Calculated properties

AlMnRu₂ (space group No. 139) (-1% biaxial strain in the (001) plane) was studied in r²SCAN+rVV10, where its magnetic moment per atom equals 0.00 μB per atom.
Within WC, Si₄TaTi₂V (space group No. 47) (-3.6% biaxial strain in the (001) plane) is found to have a density of states N(E) averaged over approximately EF ± 0.2 eV of 0.567 states/eV per atom.
Within GGA-PBEsol, Lu₂Sc₂Si₃ (space group No. 187) (at 2 GPa) is found to have a lattice constant a of 4.440 Å, a c-axis length of 9.751 Å, a ρ of 5.227 g/cm^3, an average nearest-neighbor distance of 2.593 Å, a min. Si–1NN distance of 2.424 Å and a distance from silicon to the furthest atom in its first coordination sphere of 2.671 Å.
Within rev-vdW-DF2, CGePbTe (space group No. 156) is found to have a density of states N(E) averaged over approximately EF ± 0.2 eV of 0.241 states/eV per atom and an average Fermi velocity of 12.14 10⁵ m/s.
ordered In₀.₅Ga₀.₅AlO₃ (space group No. 146) was studied in DFT-LDA (remark: without LO-TO splitting), where its highest optical phonon frequency at Γ equals 702 cm⁻¹.
Se₃SiZn (space group No. 8) was studied in r²SCAN+rVV10, where its mh* (harmonic average over directions) equals 0.535 m_0.
MgSe₃Zn₂ (space group No. 156) was studied in MACE-MPA-0 (machine-learned potential) (remark: without LO-TO splitting), where its highest optical phonon frequency at Γ equals 300 cm⁻¹.
Al2Cu (space group P-3m1) (+1.5% uniaxial strain along [1-100]) was studied in revPBE (remark: without LO-TO splitting), where its highest optical phonon frequency at Γ equals 341 cm⁻¹.
Within HSE06 hybrid DFT, a nanosheet of HfI₂Te₂ is found to have a calculated minimum direct energy gap of 1.877 eV.
Within GGA-PBEsol, a nanosheet of BiSbSe₂Te is found to have an ionization energy of 5.61 eV.
In experiments on BBa3O3P (P63/mmc), the volume is 22.13 Å³/atom (diffraction). Within r²SCAN+rVV10, BBa₃O₃P (space group No. 194) is found to have a V/N of 22.0 Å³/atom.
CsMgCl3 (space group R-3m) was studied in GGA-PBEsol, where its E_form equals -2.02 eV/atom.
MoNbRu (space group No. 156) was studied in GGA-PBE, where its calculated energy band gap equals 0.00 eV.
ordered Bi₂Se₁.₅Te₁.₅ (space group No. 6) (+1% biaxial strain in the (001) plane) was studied in GFN1-xTB (tight binding), where its V/N equals 27.5 Å³/atom.
Experimentally, Pb2Se2VO8Cl (P21) has a volume of 15.75 Å³/atom (293 K, diffraction). Pb2Se2VO8Cl (space group P21) was studied in GGA-PBEsol, where its V/N equals 15.5 Å³/atom.
Within DFT-LDA, lithium bismuthate (LiBiO₃) (space group No. 148) is found to have an E_form of -1.42 eV/atom.
Within AM05, ordered SrHf₀.₅Ti₀.₅O₃ (space group No. 123) (remark: doubtful) is found to have a mh* (harmonic average over directions) of 1.355 m_0.
L12 Ag₃In was studied in PET-OMAD-S (machine-learned potential), where its bulk modulus equals 94 GPa.
Zr4GeSi7 (space group C2) was studied in DFT-LDA, where its calculated energy band gap equals 0.00 eV.
MnO₂S₂V (space group No. 6) (at 12 GPa) was studied in r2SCAN meta-GGA, where its calculated energy band gap equals 0.00 eV.
Within DFT-LDA, zinc tin trioxide (ZnSnO₃) (space group No. 161) (+3% biaxial strain in the (0001) plane, other dimensions held) is found to have an electron effective mass of 0.13 m_0.
Within PET-OMat-S+D3(BJ) (machine-learned potential), ordered Ga₀.₅Al₀.₅Sb (space group No. 156) (+0.5% uniaxial strain along [1-100]) is found to have a V/N of 29.1 Å³/atom.
Within HSE06@PBE, GeSi3O8 (space group C2) (+2% biaxial strain in the (001) plane) is found to have a calculated minimum direct energy gap of 6.765 eV.
As measured, Si0.5Ge0.5 (alloy, amorphous) has an optical gap of 1.45 eV (film, hydrogenated a-Si,Ge:H, about 50 at.% Ge, glow discharge, Tauc plot). wurtzite Si₀.₅Ge₀.₅ (-3.6% uniaxial strain along [0001]) was studied in HSE03, where its calculated energy band gap equals 0.46 eV.